Computed values

## C9H9ClO3 (P2_1), under 2 GPa
r2SCAN+D3(BJ) results
remark: doubtful
electron band mass: 4.44 m₀

## Sc3AlN4 (scandium aluminum nitride) (P2_1/m)
DFT-PBEsol results
formation energy per atom: -1.85 eV atom⁻¹

## intermetallic MoPtPdCu (F-43m)
TASK results
DOS within ~0.2 eV of E_F: 0.999 states/eV per atom
mean Fermi velocity ⟨v_F⟩: 2.529 10⁵ m/s

## CuAgAl2S3Te (Cm)
DFT (r2SCAN) results
remark: doubtful
harmonic average of the effective mass of holes over crystal directions: 0.675 m₀

## intermetallic LaIrGa5 (P4/mmm)
LAK results
DOS within ~0.2 eV of E_F: 0.274 states/eV per atom

## cobalt distannide (I4/mcm), under uniaxial strain of -2.25% in the [001] direction, other dimensions fixed
vdW-DF3-opt2 results
DOS within ~0.2 eV of E_F: 0.465 states/eV per atom

## Ba2ZnAsBi (P2_1/m), (010)-plane biaxial strain: -3%
B1WC results
computed direct gap E_g,dir: 0.891 eV

## CdGeAs2 (P-4m2)
PBEsol+D3 results
mean atomic volume: 24.5 Å³/atom

## Mn3WO6 (manganese tungsten oxide) (R-3)
GW (G0W0 from r2SCAN) results
remark: not the ground state
strong-absorption onset (α = 10 μm⁻¹): 2.535 eV
reflectivity R(λ = 589 nm): 20.39 %
real part of the complex refractive index at 589 nm: 2.647
k at 589 nm: 0.000
real part of the complex refractive index at 193 nm: 2.297
k at 193 nm: 1.041

## germanium (P4_32_12)
hybrid DFT (HSE06) results
mean atomic volume: 20.7 Å³/atom
measured: volume 20.45 Å³/atom (diffraction)

## intermetallic MgMnCoPt (F-43m), keeping the MgMnRhPt lattice
PBEsol+DMFT results
largest persistent d-electron local moment in the paramagnet: 3.788 Bohr magnetons
maximum short-time (τ = 0) d-shell moment: 3.900 Bohr magnetons

## ScTlTe2O8 (P-3m1)
hybrid DFT (HSE06) results
density ρ: 4.615 g/cm³
mean nearest-neighbour (NN) spacing: 1.930 Å
a: 5.797 Å
cell parameter along the c axis: 7.820 Å
mean distance d_avg of the 4 nearest atoms from the Te site: 1.799 Å

## intermetallic Y2Ti2Rh3 (R-3m)
DFT (r2SCAN) results
density ρ: 6.863 g/cm³
mean nearest-neighbour (NN) spacing: 2.686 Å
a: 4.335 Å
cell parameter along the c axis: 25.97 Å
mean distance d_avg of the 7 nearest atoms from the Ti site: 2.635 Å

## Cd3HgSeTe3 (P3m1)
PET-OMat-S (machine-learned potential) results
K_0: 36 GPa

## intermetallic AgCo5Al6 (Cmmm)
DFT-PBEsol results
longitudinal wave speed c_L in a polycrystal: 6.553 km s⁻¹
transverse elastic wave velocity in the polycrystal: 3.514 km s⁻¹
Debye temperature from elastic constants: 509.8 K

## NiRu3Co2 (Amm2), +4.5% biaxial strain in the (100) plane
MGGAC results
magnetic moment per atom: 0.85 μB/atom

## intermetallic NbLi7 (Fm-3m)
DFT (r2SCAN) results
remark: doubtful: a missing or small moment may come from starting with too little spin, or none
DOS within ~0.2 eV of E_F: 1.490 states/eV per atom

## intermetallic Au2CuIn2 (C2/m)
PET-OMat-S (machine-learned potential) results
remark: doubtful: it relaxed to a cell whose proportions differ from the given one's by over 8%; without LO-TO splitting
highest optical phonon frequency at Γ: 183 cm-1

## WMo6 (C2/m), +1.6% biaxial strain in the (001) plane, other dimensions held
PET-OMat-S (machine-learned potential) results
strain energy per atom: 13.84 meV/atom
average in-plane stress (tensile positive): 8.417 GPa

## BaCaHf2O6 (Fm-3m), on the lattice of BaSrHf2O6
hybrid DFT (HSE06) results
electron band mass: 0.48 m₀

## Zn4Cd6SeSTe8 (P1), +1% biaxial strain in the (001) plane
hybrid DFT (HSE06) results
computed energy band gap: 1.64 eV

## K2NaLaF6 (potassium sodium lanthanum fluoride) (I4/m), (001)-plane biaxial strain: +1.5%
SevenNet-l3i5 (machine-learned potential) results
mean atomic volume: 19.1 Å³/atom

## DyPd5Ge2 (dysprosium palladium germanide) (Immm)
PET-OMat-S (machine-learned potential) results
remark: without LO-TO splitting
highest optical phonon frequency at Γ: 261 cm-1

## MgNiO2 (magnesium nickel oxide) (Pmmm)
DFT-PBEsol results
formation energy per atom: -1.74 eV atom⁻¹